## ordered AlP0.5As0.5 (space group F-43m)
r²SCAN results
density: 3.060 g/cm³
mean distance to the nearest neighbour: 2.399 Å
lattice constant a: 11.15 Å

## ZrTaTi2Si4 (space group Pmm2), at 6 GPa
GGA-PBE results
density of states within about 0.2 eV of the Fermi level: 0.519 states/eV per atom

## SrPbTi2O6 (space group P4/mmm), +1.5% biaxial strain in the (001) plane, other dimensions held
r²SCAN results
remark: doubtful: the result may have an error that comes from the set-up or the analysis
mean electron effective mass: 0.69 electron masses

## CdZn5S6 (space group P3m1), +3% biaxial strain in the (0001) plane
PBEsol+D3 results
mean electron effective mass: 0.15 electron masses

## β-NaS, +1% biaxial strain in the (0001) plane
GGA-PBEsol results
calculated band gap: 1.3 eV

## CdZrNi2In (space group Cmmm)
MACE-MPA-0 (machine-learned potential) results
remark: doubtful: it relaxed to a cell whose proportions differ from the given one's by over 8%
volume: 17 Å³ per atom

## Co9NbTa2 (space group P-3m1), -1.5% uniaxial strain along [11-20]
r²SCAN results
lattice constant a: 5.092 Å
lattice constant c: 6.257 Å
density: 11.76 g/cm³
mean distance to the nearest neighbour: 2.508 Å
shortest distance from Nb to its first shell of neighbours: 2.509 Å
longest distance from Nb to its first shell of neighbours: 2.549 Å

## α-B, -3% uniaxial strain along [1-100]
GGA-PBEsol results
volume: 7 Å³ per atom
measured: unstrained B (R-3m): volume = 7.32 Å³/atom (diffraction)